Simulation summary

Task: estimate the r2SCAN meta-GGA result for AcPaPt2Ge2 in P-3m1.
Answer: volume 22.2 Å³/atom

Q: What does r2SCAN meta-GGA give for monoclinic Ca3EuI2N2 in #6?
A: The volume is 23.4 Å³/atom.

Task: estimate the r2SCAN meta-GGA result for orthorhombic Ba4O8SbTl in #65.
Answer: volume 17.2 Å³/atom

Q: What does r2SCAN meta-GGA give for orthorhombic Al5CrRu6 in #65?
A: The volume is 13.1 Å³/atom.

Q: What does r²SCAN+rVV10 give for Ca3Sb2 in P-3m1?
A: The volume is 33.4 Å³/atom.

Task: estimate the r²SCAN+rVV10 result for orthorhombic Ba2BiMgSe5 in #36.
Answer: volume 29.6 Å³/atom

Task: estimate the r²SCAN+U result for monoclinic CrFeO5Y in #14.
Answer: volume 11.2 Å³/atom

Q: What does r2SCAN meta-GGA give for trigonal NbO6TiY in #163?
A: The volume is 12.4 Å³/atom.

Task: estimate the r2SCAN meta-GGA result for monoclinic As4Cr3Fe in #10.
Answer: volume 16.6 Å³/atom

Q: What does r²SCAN+U give for hexagonal Ba2NiO6Ru in #194?
A: The volume is 13.3 Å³/atom.

Task: estimate the r2SCAN meta-GGA result for orthorhombic Fe5Ti6 in #71.
Answer: volume 13.5 Å³/atom

Task: estimate the r²SCAN+U result for orthorhombic Fe3MnO16P4 in #31.
Answer: volume 11.4 Å³/atom

Q: What does r2SCAN meta-GGA give for orthorhombic SbSnZr6 in #38?
A: The volume is 22.2 Å³/atom.

Q: What does r2SCAN meta-GGA give for tetragonal Al2GaPt9 in #123?
A: The volume is 14.8 Å³/atom.

Task: estimate the r2SCAN meta-GGA result for monoclinic Ba2Ge2In in #12.
Answer: volume 32.3 Å³/atom

Task: estimate the r²SCAN+U result for monoclinic Cu3F6Ni in #12.
Answer: volume 13.4 Å³/atom

Task: estimate the r²SCAN+rVV10 result for Rb2CaCl3F in Immm.
Answer: volume 28.2 Å³/atom

Task: estimate the r²SCAN+U result for tetragonal chromium niobate in #119.
Answer: volume 12.0 Å³/atom

Task: estimate the r2SCAN meta-GGA result for K2CdSiO4 in Pca21.
Answer: volume 15.7 Å³/atom

In the lab, Al3CePd2 (P6/mmm) shows a volume of 18.08 Å³/atom (diffraction).
Task: estimate the r2SCAN meta-GGA result for hexagonal Al3CePd2 in #191.
Answer: volume 18.1 Å³/atom

Q: What does r2SCAN meta-GGA give for tetragonal As2CaIrRu in #119?
A: The volume is 18.8 Å³/atom.

Experiment gives KYC8O8 (P4/mcc) a volume of 12.43 Å³/atom (diffraction).
Task: estimate the r2SCAN meta-GGA result for KYC8O8 in P4/mcc.
Answer: volume 12.3 Å³/atom

Q: What does r2SCAN meta-GGA give for cubic AgAuInSc in #216?
A: The volume is 19.1 Å³/atom.

Q: What does r2SCAN meta-GGA give for orthorhombic CeIn4Pd2 in #62?
A: The volume is 21.9 Å³/atom.

Q: What does r2SCAN meta-GGA give for V5Mn in Cmmm?
A: The volume is 13.1 Å³/atom.

Task: estimate the r2SCAN meta-GGA result for hexagonal AlPdZr in #190.
Answer: volume 17.7 Å³/atom

In experiments on C6H8MnN10O2 (Aea2), the volume is 9.71 Å³/atom (113 K, diffraction).
Q: What does r²SCAN+rVV10 give for orthorhombic C6H8MnN10O2 in #41?
A: The volume is 9.4 Å³/atom.

Task: estimate the r2SCAN meta-GGA result for monoclinic AlLa2Ni2 in #15.
Answer: volume 20.8 Å³/atom

In the lab, PdSnZr (F-43m) shows a volume of 21.05 Å³/atom (diffraction).
Task: estimate the r2SCAN meta-GGA result for orthorhombic PdSnZr in #62.
Answer: volume 19.8 Å³/atom

Task: estimate the r²SCAN+rVV10 result for monoclinic PbPuS4Tl2 in #10.
Answer: volume 27.0 Å³/atom

Task: estimate the r²SCAN+rVV10 result for monoclinic Ba2S8Sn3 in #12.
Answer: volume 27.4 Å³/atom

Task: estimate the r2SCAN meta-GGA result for monoclinic Hf4NSe5 in #12.
Answer: volume 20.6 Å³/atom